Simulation summary

Q: What does vdW-DF-cx give for tetragonal SRO [I4/mcm] (+2.4% (001) biaxial strain, out-of-plane dimension fixed)?
A: The magnetic moment is 0.33 μB/atom.
Experimentally, unstrained SrRuO3 (orthorhombic distorted perovskite (GdFeO3 type), Pnma) has a saturation moment per atom of 0.28 μB (high-field magnetization).

Task: estimate the DFT (PBEsol) result for O3-type NaS$_2$V (at the lattice parameters of NaCrS$_2$).
Answer: magnetic moment 0.50 μB/atom